Simulation summary

Crystal	Space group	Case	Functional	Volume per atom [A^3/atom]	measured
TiRbTe2	No. 12	-	DFT (r2SCAN)	41	-
MgSb2S4	No. 12	-	r2SCAN+rVV10	26	-
V3O4	C2/c	-	r2SCAN+U	11	-
Mn4RuIr2Ga	I-4m2	-	DFT (r2SCAN)	14	-
full-Heusler AlFeCo2	-	-	DFT (PBEsol)	11	-
FeMn5Ge2	No. 115	-	DFT (r2SCAN)	13	-
ZnSr2SiS5	No. 14	-	DFT (r2SCAN)	24	-
Os2Ti2Cu3O12	No. 201	-	r2SCAN+U	11	-
In2PtGeS5	No. 2	-	r2SCAN+rVV10	21	-
RhY2Sb	No. 62	-	DFT (r2SCAN)	26	-
MoNiCaO6	No. 2	-	r2SCAN+U	12	-
Tl12Pd11Co	No. 69	-	DFT (r2SCAN)	21	-
SnBiF5	No. 4	-	r2SCAN+rVV10	16	-
Cs2(O3)2(O2)Cl2	Cmmm	-	DFT (r2SCAN)	25	Cs2(O3)2(O2)Cl2 (F-43m): volume = 21.01 Å³/atom (diffraction)
VSc2Te5	No. 12	-	HSE06+D3	26	-
Cr3NiO6	No. 141	-	r2SCAN+U	11	-
CuLa2SiN4	No. 1	-	DFT (r2SCAN)	15	-
Sn8Ti3	No. 47	-	DFT (r2SCAN)	24	-
VLi2O2	No. 164	-	r2SCAN+U	9	-
Al3MnGe	No. 25	-	DFT (r2SCAN)	16	-
VTi3N4	No. 221	-	r2SCAN-L	9	-
Sn16Ge	No. 227	spin polarisation off	DFT (r2SCAN)	39	-
calcium carbide (CaC2)	No. 136	-	DFT (r2SCAN)	14	CaC2 (P-1): volume = 16.32 Å³/atom (diffraction)
TaMnBaN3	No. 9	-	DFT (r2SCAN)	16	-